Simulation summary

| crystal | space group | system | theory | remark | result | measured |
|---|---|---|---|---|---|---|
| HfZrTi2Si8 | Cm | at 2 GPa | LDA | - | electronic density of states near the Fermi level (within about 0.4 eV) 0.275 states/eV per atom | - |
| AlAs2Ga2P | I-4m2, No. 119 | (100)-plane biaxial strain: -1.2% | GGA-PBEsol | - | CBM effective mass 0.36 m_e | - |
| AlC6Ta8Zr | P-6m2, No. 187 | - | MACE-MPA-0 (machine-learned potential) | - | E_form -0.58 eV/atom | - |
| Be2PtRu | P4/mmm, No. 123 | - | GGA-PBE | - | E_form -0.48 eV/atom | - |
| beta-bismuth monoiodide | C2/m, No. 12 | - | GW (G₀W₀@PBE) | doubtful: the step to a band edge, which was taken from another method's bands, may not hold here | theoretical minimum direct energy gap 1.362 eV | band gap 0.14 eV (ARPES on cleaved) |
| AgAlCaLi | F-43m, No. 216 | P = 7.5 GPa | PET-OMAD-S (machine-learned potential) | without LO-TO splitting | maximum zone-center phonon frequency (no LO-TO splitting) 357 cm-1 | - |
| Br2MnS2Ti | Pmm2, No. 25 | - | rev-vdW-DF2 | - | volumetric mass density 4.146 g/cm³; mean nearest-neighbour distance 2.472 Å; a-axis length 3.537 Å; lattice constant b 4.843 Å; c 7.639 Å; mean radius of the first coordination shell around the sulfur site 2.422 Å | - |
| CGe5Si4Sn2 | Cm, No. 8 | - | GGA-PBEsol | - | electronic density of states near the Fermi level (within about 0.4 eV) 0.127 states/eV per atom | - |
| TaW2Mo2 | I4/mmm | - | EAM (force field) | - | volume 16.2 Å^3/atom | - |
| Al2KNaTe4 | I422, No. 97 | under uniaxial strain of +1.5% in the [001] direction | GGA-PBEsol | - | volume 29.9 Å^3/atom | - |
| InGaSe3 | R32 | - | r²SCAN | - | E_form -0.55 eV/atom | - |
| vacancy-ordered double perovskite cesium hexachlorostannate | - | - | LDA | - | volume 28.0 Å^3/atom | volume 30.77 Å³/atom (diffraction) |